Computed values

Task: estimate the BEEF-vdW result for the (110) surface of MgZrNi2 (space group Fm-3m) (6.6 Å film).
Answer: calculated band gap Eg 0.00 eV

Task: estimate the PBEsol result for InAl2Sb3 (space group #9).
Answer: calculated band gap Eg 0.85 eV

Task: estimate the PBEsol+SOC result for Fe2P2O7 (iron(II) pyrophosphate) (space group #12).
Answer: calculated band gap Eg 0.23 eV

Task: estimate the HISS+SOC result for the (100) surface plane of Ta4CoSi (space group #97) (6.1 Å film).
Answer: calculated band gap Eg 0.00 eV

Q: What does r²SCAN+SOC give for the (010) surface plane of Au3In4Sb2 (space group #71) (9.4 Å film)?
A: The calculated band gap Eg is 0.00 eV.

Task: estimate the r2SCAN result for the (010) surface of Pt5Ni (space group Cmmm) (17.4 Å film).
Answer: calculated band gap Eg 0.00 eV

Q: What does HISS give for MgZn2WN4 (space group #121)?
A: The calculated band gap Eg is 4.21 eV.

Task: estimate the mBEEF result for Fe4RhPt (space group #10).
Answer: calculated band gap Eg 0.00 eV

Q: What does HSEsol give for the (100) surface plane of LaMnFeSi2 (space group #119) (7.9 Å film)?
A: The calculated band gap Eg is 0.00 eV.

Task: estimate the LDA result for W2ReS5Se (space group #8).
Answer: calculated band gap Eg 0.00 eV

Task: estimate the HSE06 result for the (100) surface of USbTe (space group P4/nmm) (6.4 Å film).
Answer: calculated band gap Eg 0.00 eV
As measured, bulk USbTe (P4/nmm) has a band gap of 0 eV (a metal, no gap).

Q: What does PBEsol give for the (110) surface plane of AuAgCuIn3 (space group #12) (14.1 Å film)?
A: The calculated band gap Eg is 0.00 eV.

Q: What does r²SCAN+rVV10 give for the (001) surface of CoNi (space group Pnma) (9.9 Å film)?
A: The calculated band gap Eg is 0.00 eV.

Task: estimate the HSE06 result for the (100) surface plane of ScGeTe (space group #129) (13.4 Å film).
Answer: calculated band gap Eg 0.00 eV

Q: What does r²SCAN+SOC give for the (100) surface of Ti5Pd (space group Cmmm) (6.6 Å film)?
A: The calculated band gap Eg is 0.00 eV.

Q: What does HSE06+D3 give for a sheet of AgAuCl4 (space group C2/c) (2 layers)?
A: The calculated band gap Eg is 2.28 eV.